monoclinic Zn$_{2}$SrCs$_{2}$Se$_{4}$ (010) (space group C2/m) (6.3 Å thick layer) was studied in HSE06, where its calculated smallest direct gap equals 1.430 eV.
Within r²SCAN+D3(BJ)-ATM, monoclinic Pt$_{4}$ZrS$_{5}$Se$_{5}$ (space group Cm) is found to have a calculated smallest direct gap of 0.921 eV.
tetragonal AlCd$_{2}$AgO$_{4}$ (100) (space group I$\bar{4}$2m) (12.6 Å thick layer) was studied in LDA (remark: doubtful: the gap is so narrow that the bands may be crossed or inverted), where its calculated smallest direct gap equals 0.089 eV.
orthorhombic Cu$_{2}$GeSSe$_{2}$ (100) (space group Cmc2$_{1}$) (5.8 Å thick layer) was studied in r²SCAN+rVV10, where its calculated smallest direct gap equals 1.216 eV.
Within HSE06, monoclinic TlBeCl$_{3}$ (001) (space group C2/m) (10.5 Å thick layer) is found to have a calculated smallest direct gap of 5.426 eV.
monoclinic AuYSrSe$_{3}$ (space group P2$_{1}$/m) was studied in HSE06, where its calculated smallest direct gap equals 1.185 eV.
Experimentally, WSSe (alloy, P63/mmc) has an optical gap of 1.77 eV (1 layer, micro-photoluminescence peak). A two-dimensional structure of monoclinic WSSe (space group Pm) (2L) was studied in GLLB-SC, where its calculated smallest direct gap equals 2.078 eV.
Within HSE06, tetragonal SnMgNa$_{2}$Se$_{4}$ (100) (space group I$\bar{4}$) (13.8 Å thick layer) is found to have a calculated smallest direct gap of 2.576 eV.
Within HSE12, orthorhombic Zn$_{2}$MgSSe$_{2}$ (100) (space group Imm2) (9.9 Å thick layer) is found to have a calculated smallest direct gap of 3.524 eV.
Within r2SCAN, tetragonal K$_{5}$HBr$_{4}$ (110) (space group I4/mmm) (13.0 Å thick layer) is found to have a calculated smallest direct gap of 3.712 eV.
Within HSE06, monoclinic AlGaSc$_{2}$N$_{4}$ (space group C2/m) is found to have a calculated smallest direct gap of 2.824 eV.
Within HSE06+D3, a two-dimensional structure of monoclinic Ga$_{5}$InTe$_{3}$Se$_{3}$ (space group Cm) (2L) is found to have a calculated smallest direct gap of 2.188 eV.